According to DFT-r2SCAN, WGeSi (Ibam) (+1.2% uniaxial strain along [010]) has a volume of 14.4 Å³/atom.

According to DFT (LDA), calcite-type chromium borate has a largest spin moment on one atom of 2.801 μB.

At the DFT-PBE level, T-La2CuO4 (I4/mmm) (+3% biaxial strain in the (001) plane) shows a strain normal to the (001) plane of -2.447 %.

According to DFT-r2SCAN, BaSr2Ti3O9 (P4/mmm) (-0.8% biaxial strain in the (001) plane) has an energy relative to the unstrained cell of 2.116 meV/atom and a mean in-plane stress, positive in tension of -3.166 GPa.

According to BLYP+D3, InAl₂Bi₃ (P3m1) (remark: doubtful: the k-mesh, or the interpolation on it, may be too coarse) has a shear modulus (Hill average) of 16.44 GPa, a Young's modulus (Hill average) of 43.15 GPa, an elastic constant C11 of 60.72 GPa, an elastic constant C12 of 33.67 GPa, a Poisson's ratio (Hill average) of 0.312 and a longitudinal speed of sound in a polycrystal of 3.139 km/s.

According to HSE06@PBE, MgZn4O5 (P63mc) has a computed band gap of 2.89 eV. As measured, Mg0.2Zn0.8O (wurtzite, P63mc) has a band gap of 3.58 eV (film, 300 K, UV-Vis transmittance and reflectance).

At the DFT-PBEsol level, nickel tungstate (P2/c) (spin-paired calculation) shows an energy relative to the ferromagnetic start of 428.1 meV per Ni atom.

At the bond-order (force field) level, wurtzite cadmium selenide ([0001] axis strained uniaxially by +1%) shows a volume of 27.7 Å³/atom. When unstrained CdSe (P63mc) is measured, the volume is 28.05 Å³/atom (diffraction).